Compound	Symmetry	Case	Theory	Remark	Result	observed
C15 ZrW2	-	-	the RPA on the bulk modulus (on r²SCAN's orbitals)	-	B0 (RPA) 226 GPa	-
monoclinic Li4Al3Cr3Sb2O16	Cm	(0 1 0) face	r²SCAN+U	-	specific surface energy 1.68 J/m²	-
monoclinic Y2RhGa3	Cm	-	r²SCAN	-	magnetic moment 0.00 μB per atom	-
NaMn3V4O12	Im-3	-	r²SCAN	-	calculated density 4.92 g/cm3; decomposition energy (negative if stable) 12 meV/atom; cohesive energy 5.61 eV per atom; electronic density of states at the Fermi level N(EF) 0.29 per eV per atom	-
rhombohedral RbSrCl3	R-3	-	r²SCAN	-	computed electronic band gap 5.95 eV	-
orthorhombic Li3AgSe2	Ibam	(1 2 1) face	r²SCAN	-	specific surface energy 0.35 J/m²	-
monoclinic Sm3Co2Ge4	C2/m	(1 0 0) face	r²SCAN	-	specific surface energy 1.23 J/m²	-
Ir2Ge3	R-3c	(11-20) surface	r²SCAN	-	specific surface energy 1.21 J/m²	-
CaMoF6	R-3	-	r²SCAN+U	the magnetic order is undecided	magnetic moment 0.25 μB per atom	-
trigonal PtCu2	P-3m1	-	r²SCAN	-	bulk modulus 199 GPa	-
cubic ZnTe	F-43m	-	r²SCAN+rVV10	-	shear modulus G 25 GPa; Young's modulus of elasticity 65 GPa	shear modulus 23.4 GPa, Young's modulus 61.1 GPa
Sr2SiS4	P21/m	-	an optimally tuned hybrid (PBE-based)	-	tuned percentage of short-range HF exchange 35.2 %; spatial spread of the Wannier orbital on which the hybrid functional is tuned 2.04 Å²	-